Simulation summary

Mo₂SSe₃ in P3m1 / optB88-vdW / cell volume per atom 20.8 Å³/atom
FeMnO₃ in R3̄ / PET-OMat-S (machine-learned potential) / cell volume per atom 10.7 Å³/atom
GaAl₃P₃As in Pmm2 / GGA-PBE / cell volume per atom 21.5 Å³/atom
HfTiC₂ in P4/mmm / MACE-MPA-0 (machine-learned potential) / cell volume per atom 11.6 Å³/atom
Zr₂SiGe in Pmmm / MACE-MPA-0 (machine-learned potential) / cell volume per atom 18.7 Å³/atom
cubic LaAlO₃ in Pm3̄m, +1.6% uniaxial deformation along [111] / SCAN / cell volume per atom 11.0 Å³/atom [experiment: unstrained LaAlO3 (Pm-3m): volume = 11.11 Å³/atom (diffraction)]
Pr₈CoGa₃ in P6₃mc / GGA-PBE / cell volume per atom 28.5 Å³/atom
chalcopyrite CdGeAs2 in I-42d / r²SCAN / cell volume per atom 25.3 Å³/atom
TiNiSi-type MnCoSi / GGA-PBE / cell volume per atom 11.9 Å³/atom [experiment: volume = 12.34 Å³/atom (diffraction)]
Zn2SSe in P-4m2 / GGA-PBEsol / cell volume per atom 20.7 Å³/atom
La2HgGeO6 in P4/mmm / MACE-MPA-0 (machine-learned potential) / cell volume per atom 13.8 Å³/atom
Sn₅Ge₃ in P4̄3m, (001) plane strained biaxially by +1.2% / GGA-PBE / cell volume per atom 32.4 Å³/atom
Co₂PtNi in Cmmm / MACE-MPA-0 (machine-learned potential) / cell volume per atom 12.4 Å³/atom
CuInTe2 in P3m1 / LDA / cell volume per atom 28.6 Å³/atom [experiment: CuInTe2 (I-42d): volume = 29.33 Å³/atom (diffraction)]
In₂Ga₂P₃Sb in Amm2 / PBEsol+D3 / cell volume per atom 24.8 Å³/atom
HfTi₂Ta₃N₆ in Pmm2, +0.75% uniaxial deformation along [001] / r²SCAN / cell volume per atom 10.5 Å³/atom